Simulation summary

- ordered Hf$_{0.75}$Zr$_{0.25}$S$_{2}$ (I$\bar{4}$2m): DFT-PBE formation energy -1.4 eV per atom
- PbCa$_{3}$F$_{8}$ (Pm$\bar{3}$m): DFT-PBE (remark: without LO-TO splitting) highest zone-center phonon frequency 378 cm⁻¹
- ordered Zr$_{0.5}$Ti$_{0.5}$O$_{2}$ (I$\bar{4}$m2), +4.5% (001) biaxial strain, out-of-plane dimension fixed: GW (G0W0 from PBE) calculated smallest direct gap 3.595 eV [expt.: unstrained Zr0.5Ti0.5O2 (alloy, Pbcn): band gap = 3.65 eV (diffuse reflectance at room temperature)]
- Ag$_{3}$Sb (Pm$\bar{3}$m): DFT-PBE bulk modulus 79 GPa
- tetragonal Ru$_{2}$Sr$_{3}$O$_{7}$, uniaxial [001] strain of -1.2%: MACE-MPA-0 (machine-learned potential) energy relative to the unstrained cell 0.780 meV/atom, uniaxial stress, positive in tension -1.550 GPa
- TiSiO4 (P2): DFT-HSE06 calculated band gap 5.7 eV
- BiInAgNi$_{2}$ (P3m1): SevenNet-0 (machine-learned potential) bulk modulus 87 GPa
- MgBaLi$_{4}$Si$_{2}$ (Pmm2): MACE-MPA-0 (machine-learned potential) (remark: doubtful: it relaxed to a cell whose proportions differ from the given one's by over 8%) lowest optical phonon at the zone centre (negative if imaginary) -63.67 cm⁻¹
- SnS2 (Fd-3m): WC volume 23 Å³ per atom
- AlPtCo$_{2}$ (Pmmm), (100) plane strained biaxially by +1.6%: DFT-PBEsol lattice constant a 2.630 Å, lattice constant b 3.653 Å, lattice constant c 5.213 Å, density 11.27 g/cm³, mean distance to the nearest neighbour 2.543 Å, shortest distance from Co to its first shell of neighbours 2.496 Å
- MgGe2ZrO5 (P3m1), +1.5% biaxial strain in the (0001) plane: r2SCAN+rVV10 lattice constant a 3.254 Å, density 4.119 g/cm³, mean distance to the nearest neighbour 2.035 Å, shortest distance from Ge to its first shell of neighbours 2.057 Å, longest distance from Ge to its first shell of neighbours 2.061 Å, strain normal to the (0001) plane -1.859 %
- Mn2YBaO5 (P4/mmm, No. 123), -1.2% strain applied along the [001] axis: BLYP (remark: not the ground state) density of states within about 0.2 eV of the Fermi level 0.306 states/eV per atom, spin polarisation near the Fermi level -0.97 %, largest spin moment on one atom 3.380 μB [expt.: unstrained Mn2YBaO5 (P4/nmm): ordered moment = 3.91 μB (for Mn, powder neutron diffraction)]
- PtK$_{2}$H$_{4}$ (I4/mmm), uniaxial [100] strain of -2.4%: DFT-PBEsol static dielectric constant 6
- NiO (R$\bar{3}$m), (0001) plane strained biaxially by -1.5%: PET-OMat-S (machine-learned potential) volume 9 Å³ per atom [expt.: unstrained NiO (Fm-3m): volume = 9.12 Å³/atom (diffraction)]
- WTiGe$_{2}$Si$_{2}$ (C2): LAK (remark: doubtful: it includes the strain energy of another functional's geometry) formation energy -0.1 eV per atom
- ordered Si$_{0.5}$Ge$_{0.5}$ (Cm): DFT-HSE06 calculated band gap 1.0 eV [expt.: Si0.5Ge0.5 (alloy, amorphous): optical gap = 1.45 eV (film, hydrogenated a-Si,Ge:H, about 50 at.% Ge, glow discharge, Tauc plot)]
- Ti$_{6}$CN$_{5}$ (C2/m), (001) plane strained biaxially by +3%: WC density of states within about 0.4 eV of the Fermi level 0.416 states/eV per atom
- marcasite-type RuTe2 (Pnnm): DFT-PBE (remark: without LO-TO splitting) highest zone-center phonon frequency 233 cm⁻¹ [expt.: RuTe2 (Pa-3): highest zone-centre phonon = 247 cm⁻¹ (single crystal, 80 K, far-infrared reflectance peak)]
- ordered Hg$_{0.5}$Zn$_{0.5}$S (P3m1): DFT (LDA) hole mass (harmonic mean over directions) 0.145 m_e
- Sn$_{2}$CuAuNi$_{4}$ (Amm2), uniaxial [100] strain of -0.5%: DFT-PBEsol volume 14 Å³ per atom
- Zr3Si5C8 (P-4), +1.5% biaxial strain in the (100) plane, other dimensions held: MS2 mean electron effective mass 0.52 electron masses
- Ag$_{2}$Ti (I4/mmm), external pressure of 9 GPa: DFT-PBEsol volume 15 Å³ per atom
- Sn$_{2}$Ge$_{2}$SeTe$_{3}$ (Cm), uniaxial [001] strain of +1.6%: HSE06@PBE calculated band gap 0.6 eV
- Fe$_{2}$BaSe$_{3}$ (Cmcm): AM05 (remark: doubtful: it includes the strain energy of another functional's geometry) formation energy -0.8 eV per atom